compound; symmetry; theory; result; experimental value
KZnAs; #187; PBEsol+D3(BJ); V/N 25 Å3/atom; KZnAs (P63/mmc): volume = 26.43 Å³/atom (diffraction)
LiNi2P2; #139; r2SCAN+rVV10; average DOS within approximately ±0.2 eV of the Fermi level 0.493 states/eV per atom; -